{"formula": "antiperovskite Ca3SnO", "sg": "#221", "xc": "HSE", "computed band gap [eV]": 0.38}
{"formula": "CdZn4Se4Te", "sg": "#44", "xc": "r2SCAN+rVV10", "computed band gap [eV]": 1.15}
{"formula": "Cd2ScIn3O8", "sg": "#166", "xc": "HSE", "computed band gap [eV]": 2.96}
{"formula": "BeMgZn2Te4", "sg": "#111", "xc": "HSE", "computed band gap [eV]": 2.58}
{"formula": "ullmannite-type IrBiTe", "xc": "DD-PBE0+SOC", "computed band gap [eV]": 0.52}
{"formula": "Ba2AgAs", "sg": "#225", "xc": "HSE", "computed band gap [eV]": 0.51}
{"formula": "CsYTe2", "sg": "#194", "case": "in the CsLaTe2 lattice", "xc": "HSE", "computed band gap [eV]": 2.36}
{"formula": "Cu2CdGeSe3Te", "sg": "Cm", "xc": "BLYP", "computed band gap [eV]": 0.00}
{"formula": "CsK4CuO2Se", "sg": "#123", "case": "ε_[001] = -1.5%, uniaxial", "xc": "mBEEF", "computed band gap [eV]": 1.65}
{"formula": "Hf3Nb3Au2", "sg": "#155", "xc": "HSE", "computed band gap [eV]": 0.00}
{"formula": "SrMgAgSn2", "sg": "#119", "case": "ε_[001] = -3%, uniaxial", "xc": "HSE", "computed band gap [eV]": 0.00}
{"formula": "NaCl-type HfC", "case": "(111)-plane biaxial strain: +3%", "xc": "WC", "computed band gap [eV]": 0.00}
{"formula": "Ba2CaZn3O3S3", "sg": "#146", "xc": "LC-ωPBE", "computed band gap [eV]": 8.66}
{"formula": "Ba2Sc2O5", "sg": "#123", "xc": "HSE", "computed band gap [eV]": 2.99}
{"formula": "KScTi2O6", "sg": "#44", "xc": "DD-r2SCANH", "computed band gap [eV]": 4.18}
{"formula": "wurtzite AlAs", "sg": "#186", "observed": "AlAs (cubic, F-43m): band gap = 2.16 eV (indirect)", "xc": "optB86b-vdW", "computed band gap [eV]": 1.70}
{"formula": "Rb4HIBr2", "sg": "P2/m", "xc": "optB88-vdW", "computed band gap [eV]": 3.32}
{"formula": "BaCdIn3", "sg": "I-4m2", "xc": "HSE", "computed band gap [eV]": 0.00}
{"formula": "GaAl3N4", "sg": "#12", "case": "(001)-plane biaxial strain: -0.5%", "observed": "GaAl3N4 (alloy, P63mc): band gap = 5.2 eV (film, doped, 295 K, photoluminescence)", "xc": "PBEsol+D3(BJ)", "computed band gap [eV]": 3.08}
{"formula": "SnSiO4", "sg": "#30", "xc": "r2SCAN+D3(BJ)-ATM", "computed band gap [eV]": 3.39}
{"formula": "ZnSb2Se", "sg": "#160", "case": "in the ZnSb2Te lattice", "xc": "HSE06+D3(BJ)", "computed band gap [eV]": 0.18}
{"formula": "IrSb2", "sg": "#225", "observed": "IrSb2 (P21/c): band gap = 0.98 eV (polycrystal, from high-temperature transport measurements)", "xc": "HSE", "computed band gap [eV]": 0.00}
{"formula": "V2NbMo", "sg": "#123", "xc": "r²SCAN", "computed band gap [eV]": 0.00}
{"formula": "Na4AlInI6", "sg": "#12", "xc": "HSE", "computed band gap [eV]": 2.68}